Simulation summary

| formula | symmetry | system | functional | remark | volume [Å³ per atom] | measured |
|---|---|---|---|---|---|---|
| CaTe | F-43m | - | DFT-r2SCAN | - | 44.3 | CaTe (Fm-3m): volume = 31.93 Å³/atom (diffraction) |
| CaO | P63/mmc | +1.5% biaxial strain in the (0001) plane | rigid-ion Morse (force field) | - | 14.1 | unstrained CaO (Fm-3m): volume = 13.94 Å³/atom (298 K, diffraction) |
| AlAuS2 | C2/c | (001) biaxial strain, ε = +0.75% | DFT-r2SCAN | - | 19.1 | - |
| SnGeSSe | R3m | +4.5% biaxial strain in the (0001) plane | MS0 | - | 24.7 | - |
| L10 PdNi | P4/mmm | - | optB88-vdW | - | 13.2 | - |
| Ta2Se3 | P21/m | -1% biaxial strain in the (010) plane | DFT-r2SCAN | - | 20.1 | - |
| Zn2CsBO3Cl2 | R32 | (0001) biaxial strain, ε = -1% | DFT-HSE06 | - | 23.2 | - |
| AuPdRb2F6 | Fm-3m | - | DFT-PBEsol | - | 16.4 | - |
| Ti3Ru5 | P-6m2 | - | PET-OMAD-S (machine-learned potential) | - | 14.1 | - |
| MgHg2SSe2 | P3m1 | - | PET-MAD-S 1.6 (machine-learned potential) | - | 27.4 | - |
| Mo5Sc | C2/m | (001) biaxial strain, ε = -0.75% | r²SCAN+SOC | - | 16.1 | - |
| AlPt2Y | R-3m | - | PET-MAD-S 1.6 (machine-learned potential) | - | 19.1 | - |
| CaSr2Sb2 | P-3m1 | - | DFT-PBEsol | - | 35.4 | - |
| Sc2NiS4 | C2/m | - | BEEF-vdW | not the ground state | 20.2 | - |
| Si4CGe3 | Amm2 | 3 GPa | SevenNet-0 (machine-learned potential) | - | 18.0 | - |
| SnGe2Si5 | Pmm2 | (100) biaxial strain, ε = -3.6% | DFT-r2SCAN | - | 21.3 | - |
| scheelite HfGeO4 | - | - | r²SCAN+D3(BJ)-ATM | - | 10.3 | volume = 10.34 Å³/atom (diffraction) |
| NaN3 | C2/m | - | AM05 | - | 15.3 | - |
| RaNa2SiS4 | I-42m | - | OFR2 | - | 24.6 | - |
| Ga2CO | P-4m2 | - | DFT-PBEsol | - | 12.1 | - |
| Zn2Cd4Se5Te | P3m1 | 0.5 GPa | HISS+SOC | - | 27.3 | - |
| MgTiF6 | R-3 | - | DFT (LDA) | - | 12.6 | - |
| ZnHg2Be3S6 | P3m1 | - | DFT-HSE06 | - | 18.7 | - |
| CaMg2Te3 | Cmcm | - | DFT-PBEsol | - | 33.6 | - |
| In2CN2O2 | P63/mmc | - | DFT-PBEsol | - | 12.5 | - |
| ZnCd2F6 | P-3m1 | - | PET-MAD-S 1.6 (machine-learned potential) | - | 11.4 | - |
| Ag2Pt3Pd3 | C2/m | - | BEEF-vdW | - | 16.3 | - |
| Ga4InSb5 | R3m | - | DFT-r2SCAN | - | 30.1 | - |
| scheelite-type LuAsO4 | - | - | optB86b-vdW | - | 11.4 | LuAsO4 (I41/amd): volume = 12.53 Å³/atom (diffraction) |
| HgCdMg2Se4 | I-4 | - | r²SCAN+rVV10 | - | 27.3 | - |
| Tl4CdSb4Se | R3m | - | DFT-r2SCAN | - | 35.9 | - |
| TiNb | Cmmm | - | DFT-r2SCAN | - | 17.5 | - |